TiMoAl4 (#38), (010) biaxial strain, ε = -1% / DFT-PBEsol / lattice parameter a: 3.913 Å / length of lattice vector b: 3.891 Å / c-axis lattice parameter: 11.88 Å / volumetric mass density: 4.624 g/cm^3 / mean nearest-neighbor separation: 2.659 Å / shortest Al nearest-neighbour distance: 2.650 Å
gallium mononitride (#42) / r2SCAN+rVV10 / computed smallest valence-to-conduction band gap at the same k-point: 2.076 eV; vs experiment: GaN (P63mc): band gap = 3.5 eV (bulk)
silver iron oxide (#63) / HSE03 / magnetic moment: 0.00 μB per atom
δ-GaSe (P63mc), +1.2% biaxial strain in the (0001) plane / HSE06@PBE / computed smallest valence-to-conduction band gap at the same k-point: 1.245 eV; vs experiment: GaSe (P63mc): band gap = 2.3 eV (film, 3 layers, 77 K, scanning tunnelling spectroscopy)
TiBiFe2O6 (#146), (0001) biaxial strain, ε = +1% / DFT-PBEsol / strain perpendicular to the (0001) plane: -1.251 %
SnPtTe4 (#10) / rev-vdW-DF2 / lattice parameter a: 5.513 Å / length of lattice vector b: 4.164 Å / c-axis lattice parameter: 7.296 Å / volumetric mass density: 8.171 g/cm^3 / mean nearest-neighbor separation: 2.789 Å / angle β between the conventional lattice vectors a and c: 90.70 degrees
Cd3SbAs (Cmme), at 3 GPa / DFT-PBEsol / electronic DOS in a window of about ±0.2 eV centered on the Fermi energy: 0.281 states/eV per atom
InGaSb2 (F-43m) / WC / computed band-gap energy: 0.00 eV; vs experiment: Ga0.5In0.5Sb (alloy, F-43m): band gap = 0.43 eV